Simulation summary

cubic RuIr [Pm-3m] | MACE-MPA-0 (machine-learned potential) | ΔE_f 0.59 eV per atom
KLaZr2O6 [P4/mmm] | SevenNet-0+D3(BJ) (machine-learned potential) | ΔE_f -3.24 eV per atom
trigonal Ga2InP2Sb [P3m1] | RPBE | ΔE_f -0.25 eV per atom
monoclinic RuCoSi [Pm] | PBE (remark: doubtful: it includes the strain energy of another functional's geometry) | ΔE_f -0.34 eV per atom
trigonal BiSbS3 [P3m1] | PBE (remark: doubtful: it includes the strain energy of another functional's geometry) | ΔE_f -0.27 eV per atom
monoclinic NaHHf2O5 [Cm] | SCAN (remark: doubtful: it includes the strain energy of another functional's geometry) | ΔE_f -2.95 eV per atom
monoclinic ordered PtSi0.25Ge0.75 [Pm] | LDA (remark: doubtful: it includes the strain energy of another functional's geometry) | ΔE_f -0.53 eV per atom
trigonal ScGe2SbTe5 [P3m1] | r2SCAN (remark: doubtful: it includes the strain energy of another functional's geometry) | ΔE_f -0.42 eV per atom
CsRbGa2BrCl5 [Imm2] | MACE-MPA-0 (machine-learned potential) (remark: doubtful: it relaxed to a cell whose proportions differ from the given one's by over 8%) | ΔE_f -1.49 eV per atom
monoclinic ordered PbS0.75Te0.25 [Cm], ordered P1 structure with 46% unlike-atom pairs | LDA (remark: doubtful: it includes the strain energy of another functional's geometry) | ΔE_f -0.47 eV per atom
rhombohedral Sc5Ga2N7 [R-3m] | PBE | ΔE_f -1.34 eV per atom
rhombohedral InB3Sb4 [R3m] | r2SCAN | ΔE_f 0.35 eV per atom
Ta2PbS6 [C2/m] | rev-vdW-DF2 | ΔE_f -0.98 eV per atom
Au2In2Bi [P3m1] | PBEsol | ΔE_f -0.04 eV per atom
monoclinic Sc3AlO6 [Cm] | PBE | ΔE_f -3.32 eV per atom
hexagonal CaHfPd10 [P6/mmm] | PBEsol | ΔE_f -0.28 eV per atom
rhombohedral Bi3InSe3Te3 [R3m] | PBE+D3(BJ) | ΔE_f -0.31 eV per atom
monoclinic LiScVS4 [P2/m] | SevenNet-l3i5 (machine-learned potential) | ΔE_f -1.27 eV per atom
cubic iron platinum [Pm-3m] | PBE (remark: not the ground state) | ΔE_f -0.07 eV per atom [measured: FePt (P4/mmm): formation enthalpy -46 kJ/mol (high-temperature direct synthesis calorimetry)]
tetragonal ordered Cd0.8Zn0.2Se [I-4m2] | WC (remark: doubtful: it includes the strain energy of another functional's geometry) | ΔE_f -0.59 eV per atom
tetragonal Cu2YGaS4 [I-4] | LDA | ΔE_f -1.02 eV per atom
trigonal BVCSn [P3m1] | revPBE (remark: doubtful: it includes the strain energy of another functional's geometry) | ΔE_f 0.26 eV per atom
Ti2WFe9 [R3m] | PBE | ΔE_f -0.01 eV per atom
orthorhombic Cs2Pb2Cl3I3 [Pmm2] | PET-MAD-S 1.6 (machine-learned potential) | ΔE_f -1.53 eV per atom
cubic Ge2HfTiO6 [Fm-3m] | PBE | ΔE_f -2.09 eV per atom
hexagonal NbMnPb [P-62m] | vdW-DF-cx (remark: doubtful: it includes the strain energy of another functional's geometry) | ΔE_f 0.48 eV per atom
triclinic NaH2P3O9 [P-1] | PBEsol | ΔE_f -2.00 eV per atom
monoclinic WMo2VSe8 [Pm] | SevenNet-l3i5 (machine-learned potential) (remark: doubtful: it includes the strain energy of another functional's geometry) | ΔE_f -0.53 eV per atom
orthorhombic La2CrC4 [Ibam] | PBE | ΔE_f -0.10 eV per atom
4H-carborundum, initial space group P63mc, form 1 | PBEsol | ΔE_f -0.27 eV per atom [measured: formation enthalpy -66.6 kJ/mol (4H)]
trigonal Cu6S4SeTe [P3m1] | PBEsol | ΔE_f -0.15 eV per atom
monoclinic ZrTiSiGe [Pm] | PET-OMAD-S (machine-learned potential) | ΔE_f -0.60 eV per atom